vdW-DF3-opt2 run on pyrite-type PtSb2 (Pa-3) finished: bulk elastic modulus = 110 GPa
LAK run on CaB6 (Pm-3m) finished: bulk elastic modulus = 155 GPa [experiment: bulk modulus 170 GPa (powder, synchrotron XRD in a diamond anvil cell at room temperature)]
revTPSS run on zinc-blende CdS (F-43m) finished: bulk elastic modulus = 55 GPa [experiment: CdS (hexagonal, P63mc): bulk modulus 59 GPa (293 K, polycrystal average from single-crystal data)]
PET-OMAD, Reuss's bound at 300 K, on a structure that the potential relaxed and DFT didn't run on chalcopyrite ZnGeP2 (I-42d) finished: bulk elastic modulus = 78 GPa [experiment: bulk modulus 79 GPa (energy-dispersive x-ray diffraction in a diamond anvil cell)]
r²SCAN+D4 run on cubic EuF2 finished: bulk elastic modulus = 78 GPa [experiment: bulk modulus 64.4 GPa (fluorite, single crystal, 300 K, adiabatic, from single-crystal constants, ultrasonic pulse)]
PET-OMat, Reuss's bound at 300 K, on a structure that the potential relaxed and DFT didn't run on Cr2ZnO4 (Fd-3m) finished: bulk elastic modulus = 163 GPa [experiment: bulk modulus 183.1 GPa (spinel)]
rVV10, Reuss's bound, as under hydrostatic pressure run on orthorhombic PbCsBr3 (remark: it relaxed far from the starting structure) finished: bulk elastic modulus = 15 GPa [experiment: bulk modulus 15.5 GPa]
HSE06+D3 run on chalcopyrite GaCuTe2 finished: bulk elastic modulus = 61 GPa [experiment: bulk modulus 44 GPa (chalcopyrite)]
DFT-r2SCAN run on HgTe (F-43m) finished: bulk elastic modulus = 40 GPa [experiment: bulk modulus 43 GPa (zincblende)]
r²SCAN+rVV10 run on alpha-As finished: bulk elastic modulus = 43 GPa [experiment: bulk modulus 59 GPa]
r²SCANh run on NbSe3 (P2_1/m) finished: bulk elastic modulus = 32 GPa
vdW-DF3-opt2 run on NaCl-type BaS finished: bulk elastic modulus = 46 GPa [experiment: bulk modulus 55.1 GPa (diamond-anvil powder XRD)]
LAK run on FeGdO3 perovskite finished: bulk elastic modulus = 178 GPa [experiment: bulk modulus 182.9 GPa (orthorhombic perovskite, single crystal, high-pressure single-crystal X-ray diffraction)]
PET-OMAD, Reuss's bound at 300 K, on a structure that the potential relaxed and DFT didn't run on C15 Al2Y finished: bulk elastic modulus = 72 GPa [experiment: bulk modulus 80 GPa]
r²SCAN+D3 run on NdPO4 (P21/c) finished: bulk elastic modulus = 130 GPa [experiment: bulk modulus 127 GPa (polycrystal)]
revPBE+D3 run on chalcopyrite SnZnAs2 finished: bulk elastic modulus = 62 GPa